Crystal	Symmetry	System	experimental value	Functional	Remark	Calculated energy gap [eV]
rock-salt SrO	Fm-3m	at 8 GPa	SrO (NaCl type, Fm-3m) at ambient pressure: band gap = 6.0 eV (approximate)	HSE06@PBE	-	5.00
YSc2N3	Immm	under 6 GPa pressure	-	r2SCAN	-	0.36
cubic BaZrO3	-	-	band gap = 5.0 eV (perovskite, powder, optical spectroscopy)	LDA	-	3.17
ordered Zr0.5Ti0.5O2	Pmn21	-	Zr0.5Ti0.5O2 (alloy, Pbcn): band gap = 3.65 eV (diffuse reflectance at room temperature)	HSEsol	-	3.60
SrGeS3	R3m	-	-	HSE06@PBE	-	0.54
WSSe	P3m1	-	WSSe (P3m1): optical gap = 1.9 eV (film, 1 layer, 0 K, photoluminescence)	HSE06@PBE	-	1.09
cubic LaAlO3	-	(111)-plane biaxial strain: +2.4%, cell clamped out of plane	unstrained LaAlO3 (perovskite): band gap = 5.6 eV (d-state bandgap)	PBE	-	3.40
AsAlN2	P3m1	-	-	PBE	-	0.00
fluorite HfO2	-	-	HfO2 (phase not stated): band gap = 6.0 eV	HSE03	-	5.11
CuMnSe2	P3m1	-	-	PBEsol	-	0.00
CsCl-type RuSi	Pm-3m	+1% biaxial strain in the (001) plane	unstrained RuSi (P213): band gap = 0.31 eV (activated resistivity)	RPBE	-	0.00
ordered In0.5Ga0.5Se	-	2D form	-	HSE06@PBE	-	2.44
cubic BaCl2	-	+1.5% [001] uniaxial strain, lateral dimensions fixed	-	GW (G0W0@PBE)	-	7.61
CdHgS2	C2	-	-	PBEsol	-	0.70
AuCuO	Cmme	keeping the AgCuO lattice	-	PBE+D3	-	0.00
PtO2	-	2D form	-	HSE06@PBE	-	3.28
K5SnAs3	P21/c	-	-	HSE06@PBE	-	1.26
LiFePO4	Fdd2	in the ferromagnetic phase	-	HSEsol	-	3.63
InGa2N3	Cm	-3% uniaxial strain along [010]	-	PBE	-	0.59
ordered Ga0.75Al0.25As	Cm	-	Ga0.75Al0.25As (alloy, F-43m): band gap = 1.81 eV (film, 300 K, direct, reflectivity)	HSE06@PBE	-	1.52
ordered In0.75Ga0.25Se	-	2D form, uniaxial strain of +2.4% in the sheet plane, transverse to the shortest primitive vector	-	PBE	-	1.27
ordered MgS0.8Te0.2	R-3m	-	-	LDA (VWN)	doubtful: the gap is so narrow that the bands may be crossed or inverted	0.02
ordered WS1.25Te0.75	Pm	under 4 GPa pressure	-	HSE06@PBE	doubtful: the step to a band edge, which was taken from another method's bands, may not hold here	0.78
cubic AlSb	-	-	band gap = 1.62 eV (cubic, 298 K)	B3LYP	-	2.49